Computed values

* RbIn<sub>2</sub>SbO<sub>6</sub> in P1: r²SCAN calculated band gap 3.03 eV
* Cu2Si2O5 in P-1: HSE calculated band gap 3.81 eV
* Na<sub>2</sub>O<sub>2</sub> in P-62m: r²SCANh calculated band gap 3.60 eV
* FeSbO4 in P-421m: r²SCAN calculated band gap 1.36 eV
* InSbO2 in Imma: HSE06+D3 calculated band gap 0.00 eV
* Ca<sub>3</sub>SbCl<sub>9</sub> in Pm-3m: DD-RSH-CAM with spin-orbit coupling calculated band gap 3.98 eV
* Hf<sub>2</sub>RhIrBi<sub>2</sub> in P-4m2: r²SCAN+rVV10 calculated band gap 0.26 eV
* As2PoTe2 in C2/m: HSE calculated band gap 0.70 eV
* CsCu<sub>2</sub>IBr<sub>2</sub> in P2<sub>1</sub>/m: HSE calculated band gap 3.30 eV
* Tl4BaSnTe4 in P2/m: HSE calculated band gap 1.06 eV
* TaNbBi2 in P4mm: GGA-PBE calculated band gap 0.00 eV
* C<sub>2</sub>N<sub>2</sub>SBr<sub>2</sub> in P2<sub>1</sub>/m: r²SCAN calculated band gap 3.29 eV
* HgIn<sub>2</sub>S<sub>4</sub> in Fd-3m: r²SCAN calculated band gap 0.93 eV; vs lab value: band gap 2.0 eV (spinel, 300 K, direct, optical)
* Ba<sub>3</sub>P<sub>14</sub> in C2: HSE calculated band gap 2.02 eV
* La<sub>2</sub>OSeF<sub>2</sub> in R-3m: HSE calculated band gap 3.73 eV
* Ag2BaGeS4 in I-42m: DD-r²SCANH with spin-orbit coupling calculated band gap 2.09 eV; vs lab value: band gap 2.02 eV (powder, UV-Vis-NIR diffuse reflectance)
* BaSrPdH<sub>4</sub> in Pnma: DD-r²SCANH with spin-orbit coupling calculated band gap 2.65 eV
* BaSrScNbO<sub>6</sub> in P4<sub>2</sub>/m: HSE calculated band gap 4.37 eV
* KYZnO<sub>3</sub> in P6<sub>3</sub>mc: HSE calculated band gap 4.00 eV
* SnVF<sub>8</sub> in Imm2: HSE calculated band gap 3.65 eV
* Na4IrO4 in I4/m: r²SCAN+rVV10 calculated band gap 1.04 eV
* GdOI<sub>2</sub> in C2/m: r²SCAN+rVV10 calculated band gap 1.34 eV
* RbOsCl<sub>6</sub> in R-3: HSE calculated band gap 2.46 eV
* AgP<sub>4</sub>Br in P-1: HSE calculated band gap 1.22 eV